DFT results

Compound	Space group	System	Theory	Remark	Result	measured
LaNi3	R-3m	-	DFT-r2SCAN	-	cell volume per atom 15 Å³ per atom	volume = 15.56 Å³/atom (diffraction)
K2Ta4O11	R-3c	-	an optimally tuned hybrid (PBE-based)	-	tuned percentage of short-range HF exchange 23.7 %; ⟨r²⟩ − ⟨r⟩² of the Wannier function used for tuning 1.16 Å²	-
BaNiTeO6(0001) surface	P312	atoms: as cut, against: GaAs	r2SCAN+U	from the mean of two faces 1.0 eV apart	semilocal IP 8.96 eV; EA (semi-local DFT) 7.07 eV; E_CBM − E_CBM(GaAs) at the semi-local DFT level -2.92 eV; hole barrier height Φ_h from GaAs (semilocal DFT) 3.85 eV; barrier height min(Φ_e, Φ_h) from GaAs at the semi-local DFT level -2.92 eV	-
Cs2Ag2ZrTe4	C222	(010) surface, sites: 1	the study of adsorption in the RPA (on RPBE's orbitals and r2SCAN+rVV10's structures)	-	H adsorption energy (RPA) 1.58 eV	-
Ba7Sr8LuO2(O2)15	P1	-	r2SCAN0	the magnetic order is undecided	net spin moment 0.0 Bohr magnetons per atom	-
BiSc3S6	P21/m	-	DFT-r2SCAN	-	volumetric mass density 4.24 g/cm3; E_hull (compound itself excluded from the hull) 47 meV per atom; cohesive energy (E_coh) 4.92 eV per atom	-
TiTa5C3	C2/m	(10-1) surface	DFT-r2SCAN	-	γ_surf 2.9 J/m^2	-
Cr12P7	P-6	spin polarisation off	r2SCAN+rVV10	-	volumetric mass density 6.43 g/cm3; cohesive energy (E_coh) 3.94 eV per atom; DOS(E_F) 0.895 per eV per atom	-
Sc5Hf5Si6	Amm2	-	DFT-r2SCAN	-	shear modulus μ 76 GPa; Young's modulus 186 GPa	-
CaHf7O15	P1	-	DFT-HSE06	-	calculated energy band gap 5.8 eV	-
BiCd2AlO6	R3	-	an optimally tuned hybrid with spin-orbit coupling	-	calculated energy band gap 2.5 eV	-
NbPt2Zn	I4/mmm	-	DFT-r2SCAN	-	shear modulus μ 59 GPa; Young's modulus 164 GPa	-
BiGa15Te8Se32	I-4	-	DFT-r2SCAN	-	formation energy -0.5 eV per atom	-
Ga2VO4(110) surface	Imma	-	r2SCAN+U+rVV10	-	γ_surf 1.3 J/m^2	-
Sc2Zr3Ge4(11-3) surface	P21/c	-	DFT-PBEsol	-	γ_surf 1.7 J/m^2	-
α-zirconium nitride bromide	-	-	evGW0	-	calculated energy band gap 3.3 eV	-
LiNdS2(11-1) surface	P21/c	-	r2SCAN+rVV10	-	γ_surf 0.7 J/m^2	-
olivine-type beryllium aluminate	-	-	r2SCAN+rVV10	-	shear modulus μ 165 GPa; Young's modulus 403 GPa	shear modulus = 160 GPa (single crystal, aggregate average of measured single-crystal elastic constants), Young's modulus = 446 GPa
Cu2InAlSe2S2	P1	-	DFT-r2SCAN	-	cell volume per atom 21 Å³ per atom	-
Ti5NbIr6(123) surface	Immm	-	DFT-r2SCAN	-	E_vac − E_F 4.4 eV	-
ordered Hg0.5Cd0.5Se0.5S0.5	R3m	-	r2SCAN+rVV10	-	bulk elastic modulus 58 GPa	-
Ti4N5(001) surface	I4/m	-	DFT-PBEsol	-	E_vac − E_F 4.0 eV	-
perovskite YGaO3	Pnma	(120) surface	DFT-r2SCAN	-	γ_surf 1.5 J/m^2	-
YCo3Ni2	P6/mmm	neutral Co vacancy	DFT-r2SCAN	-	ΔM_tot per vacancy -1.39 μ_B	-
Ga2TeSe2	I41md	(110) surface	DFT-r2SCAN	-	CH4 adsorption energy ΔE_ads in the molecular state from r2SCAN -0.08 eV	-
Ba3TaAs3O	Pnma	-	mBJ	-	calculated TB-mBJ direct–fundamental bandgap difference ΔE_g 0.03 eV	-
sulfur dioxide	Aea2	-	r2SCAN+rVV10	-	volumetric mass density 2.09 g/cm3; E_hull (compound itself excluded from the hull) -32 meV per atom; cohesive energy (E_coh) 3.99 eV per atom	SO2 (phase not stated): density = 1.928 g/cm³ (82 K)
La3NbO7	Pnma	-	DFT-r2SCAN	-	shear modulus μ 61 GPa; Young's modulus 154 GPa	-
MgPd2Sb(210) surface	Fm-3m	-	r2SCAN+rVV10	-	γ_surf 1.2 J/m^2	-
MgZn3O4	Cm	-	a fit to the RPA's screening (on r2SCAN's bands)	-	inverse screening radius 1.39 Å⁻¹	-
Ti2VO4(201) surface	C2/m	-	r2SCAN+U	-	E_vac − E_VBM 3.6 eV	-
CrMn4Co10Si5	R-3m	-	DFT-r2SCAN	-	volumetric mass density 7.64 g/cm3; E_hull (compound itself excluded from the hull) 0 meV per atom; cohesive energy (E_coh) 4.81 eV per atom; DOS(E_F) 0.27 per eV per atom	-